- Au4Ta [#12]: r2SCAN lattice constant a 9.040 Å, lattice constant b 4.231 Å, lattice constant c 6.394 Å
- Cu4ZnZr [#216]: r2SCAN lattice constant a 6.878 Å
- CoMn3Si4 [#146], Ni_Co, substitution level 1/4: r2SCAN lattice constant a 6.397 Å, lattice constant c 7.792 Å, mean distance from the doped site to its 13 nearest neighbours 2.590 Å, change in volume per atom 0.078 %
- Hf3Mo2Pd [Cmmm]: r2SCAN lattice constant a 4.748 Å, lattice constant b 13.81 Å, lattice constant c 3.302 Å
- ordered SrGa1.5Al0.5 [#187]: r2SCAN lattice constant a 4.338 Å, lattice constant c 9.654 Å
- Sc3Cu2Ga9 [C2/m], Y substituting for Sc (next to 2 Cu and 10 Ga), 1 in 6: r2SCAN lattice constant a 10.58 Å, lattice constant b 11.79 Å, lattice constant c 4.043 Å, mean distance from the doped site to its 12 nearest neighbours 3.036 Å, change in volume per atom 1.508 %
- K2NaO9Ta3 [#164]: r2SCAN lattice constant a 5.623 Å, lattice constant c 6.882 Å
- CoIr2Ni [#119]: PBEsol lattice constant a 3.610 Å, lattice constant c 7.462 Å, density 17.15 g/cm³, mean distance to the nearest neighbour 2.553 Å, shortest distance between two atoms 2.553 Å
- ordered Hf0.5Ti0.5S1.5Se0.5 [#2], Y_Hf (site 1 of 2), substitution level 1/4: r2SCAN+D3(BJ) lattice constant a 3.602 Å, lattice constant b 6.248 Å, lattice constant c 12.04 Å, mean distance from the doped site to its 6 nearest neighbours 2.647 Å, change in volume per atom -0.023 %
- TiPtSi [Pnma]: r2SCAN lattice constant a 6.351 Å, lattice constant b 3.793 Å, lattice constant c 7.347 Å [expt.: a = 6.336, b = 3.802, c = 7.337 Å (powder XRD, on the paper's own axes)]
- LiMnO2 [Fddd], Cd substituting for Li, 1 in 8: HSE06 lattice constant a 8.167 Å, lattice constant b 8.189 Å, lattice constant c 9.232 Å, mean distance from the doped site to its 6 nearest neighbours 2.257 Å, change in volume per atom 4.797 %
- InSnSr2 [#11], La_Sr (next to 4 In and 3 Sn), substitution level 1/16: r2SCAN lattice constant a 6.619 Å, lattice constant b 4.661 Å, lattice constant c 9.630 Å, mean distance from the doped site to its 7 nearest neighbours 3.453 Å, change in volume per atom -0.580 %
- rhombohedral CuO2Sc: PBEsol lattice constant a 3.207 Å, lattice constant c 16.98 Å [expt.: a = 3.216, c = 17.089 Å (diffraction)]
- ordered PbSe0.75Te0.25 [#123], P_Te, substitution level 1/4: r2SCAN lattice constant a 4.394 Å, lattice constant c 12.48 Å, mean distance from the doped site to its 6 nearest neighbours 2.950 Å, change in volume per atom -2.591 %
- AuCuMg4Rh2 [#166]: r2SCAN lattice constant a 4.425 Å, lattice constant c 21.71 Å
- Al2La3O9Ti [#65]: r2SCAN lattice constant a 5.410 Å, lattice constant b 16.27 Å, lattice constant c 3.867 Å